{"compound": "12H-CdI2", "space_group": "P-3m1", "method": "r²SCAN+D3(BJ)", "mean atomic volume [Å³/atom]": 36.1, "experimental value": "CdI2 (P3m1): volume = 35.47 Å³/atom (diffraction)"}
{"compound": "PdPtNi2Ge2", "space_group": "P21/m", "method": "DFT-PBEsol", "mean atomic volume [Å³/atom]": 13.4}
{"compound": "Si5C", "space_group": "P2/m", "system": "neutral interstitial Si (Si_i), 24-atom supercell", "method": "TM", "near-Fermi-level density of states (DOS, window half-width ≈ 0.4 eV) [states/eV per atom]": 0.108}
{"compound": "YCuSnS3", "space_group": "Ama2", "method": "MACE-MPA-0 (machine-learned potential)", "enthalpy of formation [eV/atom]": -1.05}